First-principles data

Sr2Ti2As2OF2 (I4/mmm)
functional: DFT-r2SCAN
a-axis lattice constant: 4.035 Å
unit cell dimension c: 19.54 Å
density ρ: 4.956 g/cc
avg. NN distance r_NN: 2.370 Å
minimum atomic pair distance r_min: 2.018 Å
lab value: a = 4.049 Å